1. SnPtTe4, (110)-oriented film, around 11 Å thick, {100} surface in the parent cubic setting, substitutional Hf on the outermost Pt sites: BLYP electron affinity 4.31 eV
2. Pt6TeSe10S, two-dimensional structure: GGA-PBEsol (remark: doubtful) electron affinity 4.34 eV
3. monoclinic In2SeS [Cm, monoclinic], two-dimensional structure, thickness of 2 layers: PBE+D3(BJ) (remark: doubtful) electron affinity 4.58 eV
4. NbSeSBr2 [C2/m], sheet, 1 layer: r²SCAN electron affinity 4.34 eV
5. 2H-SnS2, two-dimensional structure, number of layers: 1: r2SCAN+D3(BJ) electron affinity 5.18 eV; vs expt.: SnS2 (P-3m1): electron affinity 4.16 eV (single crystal, 300 K, slight surface contamination, possible band bending, XPS and IPES)
6. monoclinic InGaAlN3 [P21, monoclinic], (001) facet, slab thickness = 9.8 Å: DFT-LDA electron affinity 4.66 eV
7. tetragonal RbNaClI [P4mm, tetragonal], (110) facet, slab thickness = 6.5 Å: SCAN electron affinity 1.47 eV
8. LiNbO3-type MgSiO3, (11-20) facet, slab thickness = 9.8 Å: HSE06@PBE electron affinity 2.57 eV
9. tetragonal Ga3AsSb2 [I-4m2, tetragonal], (100) facet, slab thickness = 6.3 Å: PBEsol+D3(BJ) electron affinity 4.55 eV
10. tetragonal RbKCl2 [P4/mmm, tetragonal], (110) facet, slab thickness = 19.7 Å: PBE+D3 electron affinity 1.29 eV
11. 2H-WSSe, two-dimensional structure, thickness of 3 layers: HSE (remark: doubtful) electron affinity 3.15 eV
12. zinc-blende GaP [F-43m, cubic], (110) facet, slab thickness = 17.5 Å: HSE06@PBE electron affinity 3.98 eV; vs expt.: electron affinity 3.74 eV ((110) face, photoemission ionisation energy less the band gap)
13. rhombohedral BiSbSeTe2 [R3m, rhombohedral], two-dimensional structure, number of layers: 1: PBE+D3(BJ) (remark: doubtful) electron affinity 4.32 eV
14. orthorhombic ZnSn2O5 [Cmcm, orthorhombic], (001) facet, slab thickness = 15.4 Å: revTPSS electron affinity 5.51 eV
15. PtSnMoSe6 [R3], sheet, 2 layers: r2SCAN+rVV10 (remark: doubtful: the cells may differ in a second way, such as a distortion that only some of them made, so their differences needn't come from the stated change) electron affinity 5.25 eV
16. monoclinic YLuCl6 [C2, monoclinic], two-dimensional structure, number of layers: 1: HSE06@PBE electron affinity 2.64 eV